Simulation summary

1. YScAlN3 [Imm2]: WC (remark: doubtful) electron effective mass m* 0.28 mₑ
2. W2Nb3 [Fmmm]: DFT (r2SCAN) electronic DOS in a window of about ±0.2 eV centered on the Fermi energy 0.820 states/eV per atom
3. CsRbH2 [R-3m]: PET-MAD-S 1.6 (machine-learned potential) G_VRH 9.94 GPa, Young's modulus (Voigt–Reuss–Hill average) 22.92 GPa, c11 22.47 GPa, c12 3.85 GPa, c13 6.06 GPa, c33 22.31 GPa
4. cubic ZrO2: DFT (r2SCAN) ΔEf -3.75 eV/atom [expt.: ZrO2 (baddeleyite, P21/c): formation enthalpy = -1100.6 kJ/mol, or -3.8023 eV/atom]
5. distorted inverse spinel LiCuVO4: DFT-PBEsol unit-cell parameter a 5.638 Å, b-axis length 5.736 Å, lattice constant c 8.711 Å, ρ_calc 4.372 g/cm³, average nearest-neighbor distance 1.806 Å, minimum distance from O to its nearest neighbors 1.671 Å [expt.: a = 5.662, c = 8.758 Å (orthorhombic, Imma setting, diffraction, on the paper's own axes)]
6. beta-K2CO3, +1% uniaxial strain parallel to [010]: DFT (r2SCAN) (remark: doubtful) hole effective mass mh* harmonically averaged over directions 4.484 mₑ
7. willemite-II Si3N4 [I-43d]: non-SCC DFTB (tight binding) B0 346 GPa [expt.: Si3N4 (P63/m): bulk modulus = 270 GPa (equation of state)]
8. CaMgFeH6 [F-43m], biaxially strained by -1.5% in the (110) plane: DFT-PBEsol E_strain 2.226 meV atom⁻¹, average in-plane stress (tensile positive) -2.467 GPa